{"compound": "ScGaAlN3", "space_group": "Imm2", "system": "-1.5% uniaxial strain along [010]", "method": "hybrid DFT (HSE06)", "calculated band gap [eV]": 2.95}
{"compound": "LiNbO3-type PbZnO3", "space_group": "#161", "method": "TM", "remark": "doubtful: the cell isn't fully relaxed", "calculated band gap [eV]": 0.00}
{"compound": "matlockite-type BaFCl", "space_group": "#129", "system": "applied [001]–[110] shear of +1.2%", "method": "DFT-PBEsol", "calculated band gap [eV]": 5.22}
{"compound": "monoclinic CoBa2Ge", "space_group": "#8", "method": "hybrid DFT (HSE06)", "calculated band gap [eV]": 0.00}
{"compound": "NbMo2Si6", "space_group": "C222", "system": "+2% biaxial strain in the (001) plane, other dimensions held", "method": "DFT (r2SCAN)", "calculated band gap [eV]": 0.00}
{"compound": "FeTaSe3", "space_group": "P21/m", "method": "r2SCAN+D3(BJ)", "remark": "not the ground state", "calculated band gap [eV]": 0.00}
{"compound": "zinc-blende BP", "space_group": "F-43m", "system": "-1% uniaxial strain along [110]", "method": "hybrid DFT (HSE06)", "calculated band gap [eV]": 1.90, "measured": "unstrained BP (F-43m): band gap = 2.1 eV"}
{"compound": "trigonal Zn7CdTe8", "space_group": "#156", "method": "hybrid DFT (HSE06)", "calculated band gap [eV]": 1.92}
{"compound": "trigonal Al2In2PAs3", "space_group": "#156", "method": "HSE12+SOC", "calculated band gap [eV]": 1.38}
{"compound": "tetragonal PtK2H4", "space_group": "#139", "method": "v2-sregTM", "calculated band gap [eV]": 2.66}
{"compound": "tetragonal Ga5AgZr", "space_group": "#123", "method": "DFT-PBEsol", "calculated band gap [eV]": 0.00}
{"compound": "orthorhombic Al2InNiAu2Ti3", "space_group": "#38", "system": "fixed Ti3Ir2NiInAl2 cell", "method": "optPBE-vdW", "calculated band gap [eV]": 0.00}
{"compound": "n = 3 Ruddlesden–Popper Ti3Sr4O10", "system": "(001) in-plane biaxial strain of +0.5%", "method": "LC-ωPBE+SOC", "calculated band gap [eV]": 8.64, "measured": "Ti3Sr4O10 (I4/mmm): band gap = 3.39 eV (film, 49.3 nm, in the basal plane, ellipsometry and reflectivity)"}
{"compound": "orthorhombic ruthenium monophosphide (RuP)", "space_group": "#63", "method": "DFT (r2SCAN)", "calculated band gap [eV]": 0.00}
{"compound": "hexagonal NiRu2Mo", "space_group": "#187", "method": "hybrid DFT (HSE06)", "calculated band gap [eV]": 0.00}
{"compound": "wurtzite BeTe", "space_group": "P63mc", "system": "-0.75% biaxial strain in the (11-20) plane", "method": "vdW-DF3-opt1", "calculated band gap [eV]": 1.99, "measured": "unstrained BeTe (F-43m): band gap = 2.8 eV"}
{"compound": "cubic Zn2Ni6C", "space_group": "#225", "method": "hybrid DFT (HSE06)", "calculated band gap [eV]": 0.00}
{"compound": "cubic GaZnTi6", "space_group": "#200", "method": "hybrid DFT (HSE06)", "calculated band gap [eV]": 0.00}
{"compound": "LaSeO3F", "space_group": "P-1", "method": "GW (G0W0 from r2SCAN)", "calculated band gap [eV]": 7.04}
{"compound": "Heusler GaMnCo2", "space_group": "#225", "system": "[110] axis strained by +1.6%, remaining dimensions unchanged", "method": "hybrid DFT (HSE06)", "calculated band gap [eV]": 0.00, "measured": "unstrained GaMnCo2 (Fm-3m): band gap = 0 eV (a metal, no gap)"}
{"compound": "Hf2PbGeO8", "space_group": "Cmmm", "method": "DFT-PBEsol", "calculated band gap [eV]": 0.91}
{"compound": "Ta2V2WMo", "space_group": "P4mm", "method": "hybrid DFT (HSE06)", "calculated band gap [eV]": 0.00}
{"compound": "MgAgCu2", "space_group": "I4/mmm", "method": "hybrid DFT (HSE06)", "calculated band gap [eV]": 0.00}
{"compound": "B2CS", "space_group": "I-42d", "method": "sX-LDA", "calculated band gap [eV]": 1.84}
{"compound": "trigonal Cu2CaS2", "space_group": "#164", "method": "PBEsol+D3", "calculated band gap [eV]": 1.31}
{"compound": "monoclinic Al2NiS4", "space_group": "#12", "system": "fixed NiGa2S4 cell", "method": "HSE12", "calculated band gap [eV]": 2.86}
{"compound": "ZnSiAsP", "space_group": "I212121", "method": "r2SCAN50", "calculated band gap [eV]": 3.94}
{"compound": "rhombohedral PbB2SnO6", "space_group": "#148", "system": "under uniaxial strain of +3% in the [0001] direction", "method": "hybrid DFT (HSE06)", "calculated band gap [eV]": 4.98}
{"compound": "orthorhombic MnNi", "space_group": "#59", "method": "AM05", "calculated band gap [eV]": 0.00, "measured": "MnNi (L1_0, P4/mmm): band gap = 0 eV (a metal, no gap)"}
{"compound": "monoclinic AuKRbSb", "space_group": "#11", "method": "r2SCAN+D4", "calculated band gap [eV]": 1.20}
{"compound": "cubic AlNiRhTi", "space_group": "#216", "method": "BEEF-vdW", "calculated band gap [eV]": 0.00}
{"compound": "rhombohedral ScRbTe2", "space_group": "#166", "method": "DD-r2SCANH", "calculated band gap [eV]": 1.98}